Computed values

orthorhombic NaO<sub>4</sub>Cl; RPBE+D3; V/N: 14.3 Å^3/atom [lab value: volume 13.58 Å³/atom (diffraction)]
Nb; DFT-PBEsol; V/N: 17.5 Å^3/atom [lab value: volume 18.07 Å³/atom (diffraction)]
tetragonal HfZrTiGeO<sub>8</sub> (space group #82); DFT-r2SCAN; V/N: 10.5 Å^3/atom
MgCaCl4 (space group P2/m); PET-OMat-S+D3(BJ) (machine-learned potential); V/N: 24.8 Å^3/atom
tetragonal Cs<sub>2</sub>Ag<sub>2</sub>TiTe<sub>4</sub> (space group #132); DFT-r2SCAN; V/N: 36.5 Å^3/atom
orthorhombic Te (space group #65); DFT (LDA); V/N: 30.8 Å^3/atom [lab value: Te (P3121): volume 34.00 Å³/atom (diffraction)]
rhombohedral ordered Hg<sub>0.5</sub>Zn<sub>0.5</sub>Se<sub>0.5</sub>Te<sub>0.25</sub>S<sub>0.25</sub> (space group #160); Stillinger-Weber (force field); V/N: 25.9 Å^3/atom
PtAl2 (space group I4/mcm); MEAM (force field) (remark: doubtful: it relaxed to a cell whose proportions differ from the given one's by over 8%); V/N: 16.3 Å^3/atom [lab value: PtAl2 (Fm-3m): volume 17.20 Å³/atom (diffraction)]